First-principles data

formula, space group, theory, result, measured
ordered Sn0.25Ge0.5Si0.25Se2, P-4, r²SCAN, volume 28.9 Å³/atom, -
MoPt, Pmma, r²SCAN, lattice constant a 4.476 Å; lattice constant b 2.729 Å; lattice constant c 4.954 Å; density 15.97 g/cm³; mean distance to the nearest neighbour 2.729 Å; shortest distance from Pt to its first shell of neighbours 2.729 Å, "a = 4.475, b = 2.729, c = 4.914 Å (on the paper's own axes); MoPt (phase not stated): density 15.7 g/cm³ (approximate)"